{"formula": "NiSbO2", "sg": "C2221", "case": "+3% uniaxial strain parallel to [100]", "xc": "PBEsol", "mean atomic volume [Å³ per atom]": 13.4}
{"formula": "EuRhGa", "sg": "P4/nmm", "xc": "r2SCAN", "mean atomic volume [Å³ per atom]": 22.0}
{"formula": "Pb2ClF5", "sg": "I4mm", "xc": "SCAN0", "mean atomic volume [Å³ per atom]": 24.0}
{"formula": "ZrTiTa2Mo6", "sg": "Amm2", "case": "-0.5% biaxial strain in the (001) plane", "xc": "EAM (force field)", "mean atomic volume [Å³ per atom]": 16.6}
{"formula": "ZnCd2C3N6", "sg": "C2/m", "case": "under 16 GPa pressure", "xc": "rev-vdW-DF2", "mean atomic volume [Å³ per atom]": 10.7}
{"formula": "ordered Sc0.75In0.25N", "sg": "Pmmm", "case": "biaxially strained by -2.4% in the (010) plane", "xc": "PBEsol", "mean atomic volume [Å³ per atom]": 11.2}
{"formula": "MnP-type NiSi", "case": "+1% uniaxial strain parallel to [100]", "xc": "r²SCAN+rVV10", "mean atomic volume [Å³ per atom]": 11.9, "lab value": "unstrained NiSi (Pnma): volume = 12.15 Å³/atom (diffraction)"}
{"formula": "Pt4Sn", "sg": "I4/m", "xc": "PBEsol", "mean atomic volume [Å³ per atom]": 15.9}
{"formula": "PtSe", "sg": "P42/mmc", "xc": "LDA", "mean atomic volume [Å³ per atom]": 20.8}
{"formula": "Y4AsSbBi2", "sg": "P2/m", "xc": "HSE06", "mean atomic volume [Å³ per atom]": 29.1}
{"formula": "ordered Mg1.5Zn0.5GeO4", "sg": "R-3m", "xc": "rigid-ion Morse (force field)", "mean atomic volume [Å³ per atom]": 10.3}
{"formula": "MoF3", "sg": "R-3c", "xc": "PBEsol", "remark": "not the ground state", "mean atomic volume [Å³ per atom]": 13.9, "lab value": "volume = 14.10 Å³/atom (diffraction)"}